PBEsol predicts that K4ZnP2 (space group R-3m) has a volume of 33.4 Å³ per atom. Measurements on it find a volume of 34.53 Å³/atom (diffraction). SevenNet-l3i5 (machine-learned potential) predicts that TiSiO4 (space group Pmc21) has a volume of 19.6 Å³ per atom.